CsCuBr3 (space group C2221) by HSE06 (remark: doubtful: a missing or small moment may come from starting with too little spin, or none) -> calculated max. energy gap near E_F 3.423 eV, calculated highest occupied to lowest unoccupied eigenvalue gap 0.558 eV; vs experiment: band gap 1.8 eV (orthorhombic, face-sharing octahedral dimers, powder, 300 K, diffuse reflectance UV-Vis)
Zn6S5Se (space group C222), neutral interstitial oxygen (O_i), calculated in a cell of 24 atoms by HSE06 -> calculated max. energy gap near E_F 2.915 eV, calculated highest occupied to lowest unoccupied eigenvalue gap 2.915 eV
La3SbO3 (space group P-1), silicon on the antimony site (SiSb), 1 out of 4 by HSE12s (remark: doubtful) -> calculated max. energy gap near E_F 0.743 eV, net μ_spin per cell 0.000 μ_B, max. atomic spin moment m_s 0.000 μ_B
Ca2VMnO7 (space group Cm), neutral O vacancy (site 5 of 5), 33-atom cell by HISS -> calculated max. energy gap near E_F 3.688 eV, calculated highest occupied to lowest unoccupied eigenvalue gap 3.688 eV, net μ_spin per cell 8 μ_B, max. atomic spin moment m_s 2.535 μ_B
trirutile MgBi2O6 by HSE06 -> calculated max. energy gap near E_F 1.214 eV, calculated highest occupied to lowest unoccupied eigenvalue gap 1.214 eV; vs experiment: optical gap 1.8 eV (at an unstated temperature, on a degenerate n-type polycrystal)
indium gallium aluminum phosphide (InGa5AlP7) (space group Imm2) by LDA -> calculated max. energy gap near E_F 1.290 eV, calculated highest occupied to lowest unoccupied eigenvalue gap 1.290 eV
Li2ZnGeS4 (space group Pc), Sb substituting for Ge, 1 in 4 by r²SCAN+rVV10 -> calculated max. energy gap near E_F 1.428 eV, calculated highest occupied to lowest unoccupied eigenvalue gap 0.517 eV; vs experiment: undoped Li2ZnGeS4 (β, monoclinic, Pc): band gap 3.49 eV
sodium lithium neptunium oxide (Na2Li2NpO5) (space group Cm), silver on the sodium site (AgNa) (site 1 of 2), 1 out of 8 by DD-RSH-CAM (remark: doubtful) -> calculated max. energy gap near E_F 4.897 eV
gadolinium oxide (Gd7O12) (space group R-3) by PBEsol -> calculated max. energy gap near E_F 2.696 eV, calculated highest occupied to lowest unoccupied eigenvalue gap 0.000 eV
GeSi5 (space group P63mc), neutral Si-on-Ge antisite, 48-atom cell by AM05 -> calculated max. energy gap near E_F 0.286 eV, calculated highest occupied to lowest unoccupied eigenvalue gap 0.286 eV
triclinic bismuth tantalate, carbon on the oxygen site (CO) (site 2 of 8), 6.25% C-doped by HSE06 -> calculated max. energy gap near E_F 1.964 eV, calculated highest occupied to lowest unoccupied eigenvalue gap 1.964 eV, net μ_spin per cell 2 μ_B; vs experiment: undoped BiTaO4 (P-1): band gap 3.06 eV (powder, UV-vis diffuse reflectance)
Si2CN4 (space group Pc), tellurium on the nitrogen site (TeN) (3-fold site), 1 out of 16 by AM05 (remark: doubtful) -> calculated max. energy gap near E_F 1.627 eV
Tl2SiSe3 (space group P-1) by r2SCAN -> calculated max. energy gap near E_F 1.892 eV, calculated highest occupied to lowest unoccupied eigenvalue gap 1.892 eV; vs experiment: Tl2SiSe3 (phase not stated): band gap 2.1 eV
tin germanide (SnGe11) (space group P-4m2) by HSE06 -> calculated max. energy gap near E_F 0.460 eV, calculated highest occupied to lowest unoccupied eigenvalue gap 0.460 eV
cesium palladium telluride (Cs2PdTe2) (space group Pbam) by HSE06 -> calculated max. energy gap near E_F 1.677 eV, calculated highest occupied to lowest unoccupied eigenvalue gap 1.677 eV
silver manganese iodide (Ag2MnI4) (space group P-42m) by LDA -> calculated max. energy gap near E_F 1.667 eV, calculated highest occupied to lowest unoccupied eigenvalue gap 1.667 eV
BaSrAl4O8 (space group Imm2) by DD-r²SCANH -> calculated max. energy gap near E_F 8.100 eV, calculated highest occupied to lowest unoccupied eigenvalue gap 8.100 eV
beryllium mercury sulfide (BeHgS2) (space group R3m), aluminum on the mercury site (AlHg), 1 out of 13 by r2SCAN -> calculated max. energy gap near E_F 1.276 eV, calculated highest occupied to lowest unoccupied eigenvalue gap 0.000 eV
tin aluminum oxide (SnAl4O7) (space group Pmn21) by PBE0 -> calculated max. energy gap near E_F 5.397 eV, calculated highest occupied to lowest unoccupied eigenvalue gap 5.397 eV
ordered ZnS0.25Te0.75 (space group Amm2) by DD-RSH-CAM -> calculated max. energy gap near E_F 1.699 eV, calculated highest occupied to lowest unoccupied eigenvalue gap 1.699 eV
GaB4P4Sb (space group I-4) by r2SCAN -> calculated max. energy gap near E_F 1.220 eV, calculated highest occupied to lowest unoccupied eigenvalue gap 1.220 eV
Ga6NP2As3 (space group C2) by LDA -> calculated max. energy gap near E_F 0.243 eV, calculated highest occupied to lowest unoccupied eigenvalue gap 0.243 eV
BiTeO4 (space group P1), antimony on the tellurium site (SbTe) (3-fold site), 1 out of 8 by DSH (remark: doubtful) -> calculated max. energy gap near E_F 1.754 eV
Mg3Cd2HgTe6 (space group Cm), neutral Te vacancy (site 5 of 6), 36-atom cell by TASK -> calculated max. energy gap near E_F 2.155 eV, calculated highest occupied to lowest unoccupied eigenvalue gap 2.155 eV